Formula & Symmetry & System & experimental value & Method & Average volume per atom [Å³ per atom] \\
\hline
trigonal ordered Cd$_{0.5}$Zn$_{0.5}$Te & P3m1 & +1.5% biaxial strain in the (0001) plane & - & DFT (PBEsol) & 31 \\
trigonal CuFeSe$_2$ & P3m1 & -1.5% biaxial strain in the (0001) plane & unstrained CuFeSe2 (P-42c): volume 21.12 Å³/atom (diffraction) & DFT (PBE) & 21 \\
tetragonal Pt$_6$CoSi & P4/mmm & at 1.5 GPa & - & DFT (PBEsol) & 14 \\
rhombohedral ordered In$_{0.875}$Ga$_{0.125}$As$_{0.125}$Sb$_{0.875}$ & R3m & -1.2% uniaxial strain along [0001] & - & DFT (PBE) & 35 \\
cubic CsH & Pm$\bar{3}$m & - & CsH (Fm-3m): volume 32.40 Å³/atom (diffraction) & PBE+D3(BJ) & 27 \\
Ag & Fm-3m & at 5 GPa & Ag (Fm-3m) at ambient pressure: volume 17.05 Å³/atom (293 K, diffraction) & EAM (force field) & 16 \\
rhombohedral ordered MgGe$_{0.5}$Si$_{0.5}$O$_3$ & R3 & -1.2% biaxial strain in the (0001) plane & - & rigid-ion Morse (force field) & 9 \\
W2Mo & P-3m1 & - & - & PET-OMAD-S (machine-learned potential) & 16 \\
α-Ta & - & at 4.5 GPa & Ta (Im-3m) at ambient pressure: volume 18.06 Å³/atom (diffraction) & PET-OMat-S (machine-learned potential) & 18 \\
AlB2-type NbB$_2$ & - & - & - & DFT (PBEsol) & 9 \\
tetragonal ScSn$_2$BiO$_6$ & P4/mmm & - & - & RPBE & 15 \\
tetragonal TaW$_2$Ge$_3$Si$_3$ & I4mm & - & - & optB88-vdW & 15 \\